Calculated properties

At the HSE06 level, NdHfSbO6 [P312] (remark: 4f levels left out) shows a computed least direct gap of 5.42 eV and a computed band gap with spin-orbit coupling of 5.23 eV.
At the r²SCAN+rVV10 level, ordered Cs0.25Na0.75InTe2 [Cc] shows a computed least direct gap of 1.65 eV.
According to r²SCANh, Cs3 Cu6 Re1 Se8 Te4 Ti2 [P1] has a computed least direct gap of 0.57 eV, a computed band gap with spin-orbit coupling of 0.55 eV and a density of 4.78 g/cm³.
At the HSE06 level, Mg2TaN3 [C2/m] shows a computed least direct gap of 2.54 eV and a computed band gap with spin-orbit coupling of 2.11 eV.
According to r²SCAN+U, Cu2 Mo4 O16 Sr3 [P-1] has a computed least direct gap of 1.32 eV.
According to HSE06, ordered LiMg0.5Cd0.5AlP2 [I-4] has a computed least direct gap of 2.19 eV and a computed band gap with spin-orbit coupling of 2.17 eV.
At the r²SCAN+U+rVV10 level, Cu1 Ge1 O3 [I41/amd] shows a computed least direct gap of 2.53 eV. In the lab, Cu1 Ge1 O3 (dehydrated dioptase type, R-3) shows a band gap of 3.47 eV (powder, 300 K, UV-VIS reflectance).
According to r²SCANh, YCuO2 [P21/m] has a computed least direct gap of 2.63 eV, a density of 4.96 g/cm³ and an energy above competing phases of 39 meV/atom.
According to r²SCAN+rVV10, K2ZnBe2Te4 [Pnma] has a computed least direct gap of 2.66 eV.
At the HSE06 level, Ba2SnO4 [P4/mmm] shows a computed least direct gap of 3.21 eV.
At the HSE06 level, Br2 C1 Y2 [R-3m] shows a computed least direct gap of 1.66 eV and a computed band gap with spin-orbit coupling of 1.53 eV.
At the HSE06 level, As1 Cs7 Te2 [P63/mmc] shows a computed least direct gap of 1.30 eV and a computed band gap with spin-orbit coupling of 0.73 eV.